Computed values

Experiment gives Bi2Se2Te (alloy, R-3m) a band gap of 0.25 eV (ARPES at 10-80 K). When skippenite (Bi2Se2Te) [R-3m] is calculated with HSE06, the calculated largest energy gap near the Fermi level is 1.267 eV and the calculated energy of the lowest unoccupied state relative to the highest occupied state is 1.267 eV.